With PBEsol, we obtain for niobium gallium carbide MAX phase a phonon-induced electrical resistivity parallel to the basal plane at 300 K of 16.78 μΩ·cm, a c-axis electron-phonon resistivity at 300 K of 42.30 μΩ·cm, a dimensionless electron–phonon coupling λ_el-ph of 0.387 and an electronic mean free path at T = 300 K of 6.785 nm.

Calculations on Ti2VCN2 (No. 156) with PBEsol yield an in-plane ρλ product of 8.812 10⁻¹⁶ Ω m², a ρλ product along [001] of 9.713 10⁻¹⁶ Ω m², a Poisson's ratio (Voigt–Reuss–Hill average) of 0.221, a longitudinal sound speed in the polycrystalline material of 10.14 km/s, a shear sound speed (polycrystalline) of 6.070 km/s and a Debye characteristic temperature from elastic data of 956.1 K.

With LDA, we obtain for ScAl3N4 (No. 221) a shear sound speed (polycrystalline) of 6.984 km/s and a Debye characteristic temperature from elastic data of 1102 K.

With CHGNet 0.3.0 (machine-learned potential), we obtain for NaCl-type indium monotelluride ((111) plane strained biaxially by -1%) a volume of 31.1 Å3/atom. Experiment gives unstrained InTe (Fm-3m) a volume of 29.22 Å³/atom (diffraction).